Simulation summary

Q: What does PBE+D3(BJ) give for a $\mathrm{Al_{i}}^{0}$ center in ordered AgAl$_{0.5}$Ga$_{0.5}$Te$_2$ (I$\bar{4}$) (32 atoms/cell)?
A: The computed widest band gap in the vicinity of the Fermi level is 0.782 eV and the computed energy gap between occupied and unoccupied states is 0.000 eV.

Task: estimate the DFT (r2SCAN) result for a $\mathrm{In_{Si}}$ center (site 2 of 2) in ordered Si$_{0.5}$Ge$_{0.5}$ (P6$_3$mc) (1 out of 16).
Answer: computed widest band gap in the vicinity of the Fermi level 0.248 eV and computed energy gap between occupied and unoccupied states 0.000 eV
Experimentally, Si0.5Ge0.5 (alloy, amorphous) has an optical gap of 1.43 eV (film, hydrogenated a-Si,Ge:H, about 50 at.% Ge, magnetron sputtered, Tauc plot).

Q: What does DFT (PBEsol) give for a $\mathrm{Cl_{O}}$ center (site 6 of 6) in CaZnO$_2$ (P3m1) (dopant: Cl, 16.7%) (remark: doubtful)?
A: The computed widest band gap in the vicinity of the Fermi level is 0.946 eV.

Q: What does DFT (PBE) give for a $\mathrm{V_{Pb}}^{0}$ center in YPb$_2$TaO$_6$ (Amm2) (30 atoms/cell)?
A: The computed widest band gap in the vicinity of the Fermi level is 2.538 eV and the computed energy gap between occupied and unoccupied states is 0.625 eV.

Task: estimate the DFT (PBE) result for a $\mathrm{Bi_{Hf}}$ center (site 1 of 2) in ordered Hf$_{0.75}$Zr$_{0.25}$O$_2$ (Pmm2) (1 out of 6).
Answer: computed widest band gap in the vicinity of the Fermi level 3.252 eV and computed energy gap between occupied and unoccupied states 0.036 eV

Task: estimate the hybrid DFT (HSE06) result for Al substituting for Si (site 2 of 2) in GeSi5N8 (I-4) (10% Al).
Answer: computed widest band gap in the vicinity of the Fermi level 4.557 eV, computed energy gap between occupied and unoccupied states 0.000 eV, total magnetic moment per cell 1 μ_B and highest spin magnetic moment among all atomic sites 0.071 μ_B

Task: estimate the DFT (PBEsol) result for Mg substituting for Al (site 1 of 2) in InAl2As3 (P3m1) (under -1% of biaxial strain in the (0001) plane ({111} on the underlying cubic axes), 1 in 8).
Answer: computed widest band gap in the vicinity of the Fermi level 0.801 eV and computed energy gap between occupied and unoccupied states 0.000 eV

Task: estimate the HSEsol result for Br substituting for Cl in zinc-blende CuCl (F-43m) (1 in 16).
Answer: computed widest band gap in the vicinity of the Fermi level 2.202 eV and computed energy gap between occupied and unoccupied states 2.202 eV
Experiment gives undoped CuCl (zincblende, F-43m) a band gap of 3.4 eV.

Task: estimate the DFT (PBE) result for a $\mathrm{V_{O}}^{0}$ center in alpha-quartz GeO$_2$ (27 atoms/cell).
Answer: computed widest band gap in the vicinity of the Fermi level 3.226 eV and computed energy gap between occupied and unoccupied states 3.226 eV
In the lab, undoped GeO2 (hexagonal, quartz type, P3121) shows a band gap of 6.6 eV.

Q: What does PBE0 give for ZnSiO$_3$ (Ibam)?
A: The computed widest band gap in the vicinity of the Fermi level is 6.140 eV and the computed energy gap between occupied and unoccupied states is 6.140 eV.

Task: estimate the HSE06@PBE result for SnSSe (P3m1).
Answer: computed widest band gap in the vicinity of the Fermi level 1.209 eV and computed energy gap between occupied and unoccupied states 1.209 eV
In the lab, SnSSe (alloy, P-3m1) shows a band gap of 1.59 eV (nanostructure, diffuse reflectance).

Task: estimate the hybrid DFT (HSE06) result for a $\mathrm{O_{i}}^{0}$ center in InScO$_3$ (P6$_3$/mmc) (30 atoms/cell).
Answer: computed widest band gap in the vicinity of the Fermi level 3.688 eV and computed energy gap between occupied and unoccupied states 3.688 eV